Computed values

DFT (r2SCAN) predicts that LiSSeY in R3m, #160 has a static dielectric constant of 18.4. DFT (r2SCAN) gives NaLuO2 (sodium lutetium oxide) in P6_3/mmc, #194 (-2% uniaxial strain along [1-100]) a static dielectric constant of 13.4. DFT-PBEsol gives Mg2PbSnS4 (magnesium lead tin sulfide) in P2/m, #10 (remark: doubtful) a static dielectric constant of 49.9. DFT (r2SCAN) predicts that 3C-aluminum nitride has a static dielectric constant of 8.0. Experiment gives AlN (F-43m) a static permittivity of 8.07 (film, from the ellipsometric dielectric function). DFT-PBEsol gives cesium iodate in R3m, #160 a static dielectric constant of 7.3. DFT-PBEsol gives Sr3Ca2ZnN3Cl3 in Cm a static dielectric constant of 12.8. DFT (r2SCAN) gives zinc blende quicklime a static dielectric constant of 6.7. Experiment gives CaO (phase not stated) a static permittivity of 11.8 (granules). DFT (r2SCAN) gives BaBiO2I in I4mm (+4.5% shear strain between [100] and [001]) a static dielectric constant of 25.6. DFT (r2SCAN) predicts that vacancy-ordered double perovskite Cs2ZrBr6 in Fm-3m (on the lattice of Rb2ZrBr6) has a static dielectric constant of 6.3. DFT-PBEsol gives HfPbSi2O8 in I-4m2 a static dielectric constant of 12.7. r2SCAN+D3(BJ) predicts that MgGa2HfO6 (magnesium gallium hafnium oxide) in R3, #146 has a static dielectric constant of 14.6. DFT-PBEsol gives SrCdO2 (strontium cadmium oxide) in R-3m, #166 a static dielectric constant of 17.8. DFT-PBEsol predicts that Ca3PbS4 in P4/mmm (at 2 GPa) (remark: doubtful) has a static dielectric constant of 19.6. DFT-PBEsol predicts that lutetium niobate in P4/nbm, #125 has a static dielectric constant of 24.4. When LuNbO4 (C2/c) is measured, the static permittivity is 17.4 (ceramic, microwave frequency (GHz)). DFT-PBEsol predicts that KRb2P (potassium rubidium phosphide) in Fm-3m, #225 (remark: doubtful) has a static dielectric constant of 27.0. DFT (r2SCAN) gives ordered Mg0.5Cd0.5S0.25Te0.75 in Cm, #8 (at 1 GPa) a static dielectric constant of 8.5. DFT (r2SCAN) predicts that ordered CaBr0.5Cl3.5 in P1, #1 has a static dielectric constant of 11.3. DFT-PBEsol gives Li2CdI4 in P-42m a static dielectric constant of 5.9. DFT-PBEsol predicts that Cs2Au2TiS4 (cesium gold titanium sulfide) in C222, #21 has a static dielectric constant of 10.3. DFT (r2SCAN) gives Br2CdClRb in P2_1/m, #11 (-1.5% biaxial strain in the (001) plane) a static dielectric constant of 7.5. DFT (r2SCAN) predicts that Ge6S2Te3Se in Cm (remark: doubtful: it relaxed to a cell whose proportions differ from the given one's by over 8%) has a static dielectric constant of 51.2. DFT (r2SCAN) gives RbSrCaO6I in R3 (at 5 GPa) a static dielectric constant of 8.6. DFT-PBEsol predicts that CuScS2 in I-42d has a static dielectric constant of 11.5. DFT (r2SCAN) gives Ag2S3Si in P2_1/c, #14 a static dielectric constant of 10.4. DFT-PBEsol predicts that Na2LiTlI4 (sodium lithium thallium iodide) in Cmmm, #65 (+1% biaxial strain in the (010) plane, other dimensions held) has a static dielectric constant of 14.3. DFT-PBEsol gives F6GeInLi in P312, #149 a static dielectric constant of 12.1. DFT-PBEsol predicts that M'-YTaO4 in P2/c (-1.5% biaxial strain in the (010) plane) has a static dielectric constant of 15.8. DFT (LDA) predicts that Ca2RuH6 in Fm-3m has a static dielectric constant of 11.4. DFT (LDA) predicts that BBaBrO3Pb in P3, #143 has a static dielectric constant of 9.4. DFT (r2SCAN) gives zinc metasilicate ilmenite a static dielectric constant of 12.5. DFT-PBEsol gives K5AuBr4 (potassium gold bromide) in C2/m, #12 (on the lattice of K5AuCl4) a static dielectric constant of 4.8. DFT (r2SCAN) predicts that LaLiSTe in R-3m, #166 has a static dielectric constant of 12.9.